{"compound": "cubic CoNiSi", "space_group": "F-43m, #216", "system": "in the PtNiSi lattice", "method": "DFT (PBEsol)", "magnetic moment [μB per atom]": 0.61}
{"compound": "orthorhombic platinum silicide", "system": "-3.6% biaxial strain parallel to (001), zero out-of-plane strain", "method": "TPSS", "density of states within about 0.2 eV of the Fermi level [states/eV per atom]": 0.241}
{"compound": "cubic K2PbBrF6", "space_group": "Fm-3m, #225", "method": "DFT (PBEsol)", "density of states within about 0.2 eV of the Fermi level [states/eV per atom]": 0.794}
{"compound": "orthorhombic Cs2Se3", "space_group": "Cmc21, #36", "experimental value": "volume = 37.86 Å³/atom (diffraction)", "method": "DFT (LDA)", "volume [Å³ per atom]": 33.1}
{"compound": "tetragonal MnFePt6", "space_group": "P4/mmm, #123", "method": "DFT (PBEsol)", "volume [Å³ per atom]": 14.5}
{"compound": "rhombohedral Hf2CO", "space_group": "R-3m, #166", "method": "SevenNet-l3i5 (machine-learned potential)", "remark": "without LO-TO splitting", "highest zone-center phonon [cm⁻¹]": 620}
{"compound": "willemite-II Si3N4", "space_group": "I-43d", "system": "at 12 GPa", "experimental value": "Si3N4 (P63/m) at ambient pressure: volume = 10.39 Å³/atom (150 K, diffraction)", "method": "MACE-MPA-0 (machine-learned potential)", "volume [Å³ per atom]": 9.3}
{"compound": "cubic Mg3CdO4", "space_group": "Pm-3m, #221", "system": "+1% biaxial strain parallel to (001)", "method": "PET-OMat-S (machine-learned potential)", "energy relative to the unstrained cell [meV/atom]": 1.580, "mean in-plane stress, positive in tension [GPa]": 2.253}
{"compound": "trigonal In2GaAsSb2", "space_group": "P3m1, #156", "method": "DFT (PBEsol)", "volume [Å³ per atom]": 30.5}
{"compound": "Pb2SSe", "system": "atomically thin sheet", "method": "LAK", "remark": "doubtful: the k-points may have missed a band edge, or a crossing of bands", "electron affinity [eV]": 3.02}
{"compound": "trigonal Bi6TeSe5", "space_group": "P3m1, #156", "method": "GFN1-xTB (tight binding)", "bulk modulus [GPa]": 59}
{"compound": "NaCl-type tin monosulfide", "system": "+2% biaxial strain parallel to (001)", "experimental value": "unstrained SnS (Fm-3m): volume = 24.39 Å³/atom (diffraction)", "method": "SevenNet-l3i5 (machine-learned potential)", "volume [Å³ per atom]": 25.8}
{"compound": "rhombohedral Cs2Al2SO3", "space_group": "R-3m, #166", "system": "+0.75% biaxial strain parallel to (0001)", "method": "HSE06@PBE", "calculated band gap [eV]": 4.58}
{"compound": "orthorhombic ScWPt2", "space_group": "Amm2, #38", "method": "DFT (PBEsol)", "volume [Å³ per atom]": 16.2}
{"compound": "Nd2Fe12As4P3", "space_group": "P-6", "method": "DFT (PBE)", "lattice constant a [Å]": 9.318, "lattice constant c [Å]": 3.728}
{"compound": "orthorhombic RuOS", "space_group": "Pmn21, #31", "system": "-0.8% biaxial strain parallel to (001)", "method": "SevenNet-l3i5 (machine-learned potential)", "remark": "doubtful: it relaxed to a cell whose proportions differ from the given one's by over 8%", "volume [Å³ per atom]": 13.1}
{"compound": "monoclinic Hf2Ti2VN5", "space_group": "C2/m, #12", "system": "+2% biaxial strain parallel to (001)", "method": "MACE-MPA-0 (machine-learned potential)", "volume [Å³ per atom]": 10.7}
{"compound": "rhombohedral Na3H6AsO7", "space_group": "R3, #146", "method": "MACE-MPA-0 (machine-learned potential)", "bulk modulus [GPa]": 41}
{"compound": "tetragonal WHfCN", "space_group": "P4/mmm, #123", "method": "revPBE", "density of states within about 0.2 eV of the Fermi level [states/eV per atom]": 0.494, "mean Fermi velocity [10⁵ m/s]": 6.420}
{"compound": "Mg2GaVP4", "space_group": "I-4", "system": "+1% biaxial strain in the (100) plane", "method": "DFT (r2SCAN)", "energy relative to the unstrained cell [meV/atom]": 1.026, "mean in-plane stress, positive in tension [GPa]": 0.742}
{"compound": "rhombohedral HfSi6C7", "space_group": "R3m, #160", "method": "B3LYP", "calculated smallest direct gap [eV]": 2.457}
{"compound": "tetragonal MgTi11Si8", "space_group": "P4/m, #83", "method": "PET-MAD-S 1.6 (machine-learned potential)", "remark": "without LO-TO splitting", "highest zone-center phonon [cm⁻¹]": 445}
{"compound": "Cu2CoPtAl4", "space_group": "Cmmm", "method": "DFT (r2SCAN)", "magnetic moment [μB per atom]": 0.13}
{"compound": "rhombohedral Mo6PbS8", "space_group": "R-3, #148", "system": "+2.4% biaxial strain parallel to (0001), zero out-of-plane strain", "method": "GFN1-xTB (tight binding)", "density of states within about 0.4 eV of the Fermi level [states/eV per atom]": 0.641, "energy relative to the unstrained cell [meV/atom]": 11.47, "mean in-plane stress, positive in tension [GPa]": 3.484}